With derived from a Pourbaix diagram (r²SCAN, with tabulated energies of ions and oxides), we obtain for fluorite-type CoSi2 a max. ΔG_pbx per Co atom (pH 0, −0.2 to 0.2 V) of 9.87 eV.